DFT results

We ran HSE06@PBE on hexagonal diamond silicon in No. 194 (+2% biaxial strain parallel to (0001)) and found that its calculated band gap is 0.95 eV. Measurements on unstrained Si (4-layer polytype, P63/mmc) find a band gap of 1.2 eV (optical transmission).
We ran DFT-HSE06 on cubic antiperovskite Sr₃NSb (+0.8% biaxial strain parallel to (111)) and found that its calculated smallest direct gap is 0.936 eV. As measured, unstrained Sr3NSb (Pm-3m) has a band gap of 1.15 eV (powder, diffuse reflectance).
When hexagonal lithium phosphide (-1% biaxial strain parallel to (112̄0)) is calculated with DFT-PBEsol, the hole mass (harmonic mean over directions) is 0.634 m_e, the shear modulus (Hill average) is 37.25 GPa, the Young's modulus (Hill average) is 87.17 GPa, the energy relative to the unstrained cell is 1.154 meV/atom and the mean in-plane stress, positive in tension is -1.116 GPa.
We ran DFT-PBEsol on layered RhLiO₂ (uniaxially strained by -0.8% along [112̄0]) and found that its shear modulus (Hill average) is 51.13 GPa, its Young's modulus (Hill average) is 135.8 GPa, its energy relative to the unstrained cell is 0.353 meV/atom, its uniaxial stress, positive in tension is -1.403 GPa and its Poisson's ratio (Hill average) is 0.328.
We ran DFT-r2SCAN on intermetallic YCd in No. 221 and found that its volume is 26.0 Å³ per atom. In experiments on YCd (Pm-3m), the volume is 25.72 Å³/atom (diffraction).
We ran DFT-PBEsol on K₃Na₅S₄ (potassium sodium sulfide) in No. 215 and found that its mean electron mass is 0.31 electron masses.
We ran DFT-PBEsol on calcite CaCO3 in R-3c (-0.8% biaxial strain in the (0001) plane) and found that its energy relative to the unstrained cell is 0.780 meV/atom and its mean in-plane stress, positive in tension is -1.118 GPa.
When Ga₂PAs in No. 156 (in the Al₂PAs lattice) is calculated with HSE06@PBE, the calculated band gap is 1.53 eV. Experimentally, unstrained Ga2PAs (alloy, F-43m) has a band gap of 2.0 eV (300 K).
When NiMo in Pm-3m (on the lattice of WMo) is calculated with optB88-vdW (remark: doubtful), the mean Fermi velocity is 2.670 10⁵ m/s.
We ran DFT-PBEsol on In (indium) in No. 139 (uniaxially strained by +2% along [100]) and found that its density of states within about 0.2 eV of the Fermi level is 0.444 states/eV per atom, its mean Fermi velocity is 15.02 10⁵ m/s, its Drude plasma energy (mean over directions) is 10.78 eV, its resistivity times mean free path, ρλ (mean over directions) is 6.847 10⁻¹⁶ Ω m² and its uniaxial stress, positive in tension is 0.131 GPa. In experiments on unstrained In (I4/mmm), the plasma energy is 10.9 eV (unrestricted Drude plus two-Lorentz fit).
When cubic rubidium sulphide (+1.6% biaxial strain parallel to (001)) is calculated with PBE+D3(BJ), the volume is 39.0 Å³ per atom. When unstrained Rb2S (Fm-3m) is measured, the volume is 37.31 Å³/atom (diffraction).
When wurtzite BP in P63mc (+2% biaxial strain in the (0001) plane) is calculated with GFN1-xTB (tight binding), the energy relative to the unstrained cell is 12.21 meV/atom and the mean in-plane stress, positive in tension is 7.846 GPa.
When In₃GaSb₄ (indium gallium antimonide) in No. 215 is calculated with DFT-PBEsol, the shear modulus (Hill average) is 22.32 GPa, the Young's modulus (Hill average) is 57.43 GPa, the elastic constant C11 is 65.20 GPa, the elastic constant C12 is 34.70 GPa, the elastic constant C44 is 28.81 GPa and the Poisson's ratio (Hill average) is 0.287.
When intermetallic RhGa₃ in No. 221 is calculated with optB88-vdW, the volume is 15.5 Å³ per atom. Experimentally, RhGa3 (Cmc21) has a volume of 15.56 Å³/atom (diffraction).
When Na₄HI₃ in No. 221 is calculated with MS2, the mean electron mass is 0.44 electron masses.
We ran DFT-PBEsol on MoTaCN in P3m1 and found that its resistivity from phonons at 300 K (in the basal plane) is 38.94 μΩ cm, its resistivity from phonons at 300 K (along c) is 45.98 μΩ cm, its electron-phonon coupling constant λ is 0.671 and its electrons' mean free path at 300 K is 4.257 nm.
We ran LAK on intermetallic TaNb in No. 221 and found that its density of states within about 0.4 eV of the Fermi level is 1.251 states/eV per atom.
When bcc vanadium (+0.5% biaxial strain parallel to (001)) is calculated with PET-MAD-S 1.6 (machine-learned potential), the volume is 13.5 Å³ per atom. In experiments on unstrained V (Im-3m), the volume is 13.86 Å³/atom (diffraction).
When Ge (germanium) is calculated with DFT-PBE, the volume is 24.0 Å³ per atom. When it is measured, the volume is 22.64 Å³/atom (298 K, diffraction).
We ran HSEsol on AlSb (aluminum antimonide) (under uniaxial strain of +3% in the [110] direction, other dimensions fixed) and found that its calculated band gap is 1.57 eV. Measurements on unstrained AlSb (zincblende, F-43m) find a band gap of 1.63 eV.
When LaRu₂Si₂ (lanthanum ruthenium silicide) in No. 139 is calculated with DFT-PBE, the density of states within about 0.2 eV of the Fermi level is 0.442 states/eV per atom.
When CaMgO2 in P4/mmm is calculated with PBE+D3, the calculated band gap is 2.98 eV.
When Sn3Se2Te in P-3m1 is calculated with PET-OMAD-S (machine-learned potential), the volume is 27.8 Å³ per atom.
When CaZnSe₂ (calcium zinc selenide) in No. 156 is calculated with DFT-PBEsol, the mean electron mass is 0.14 electron masses.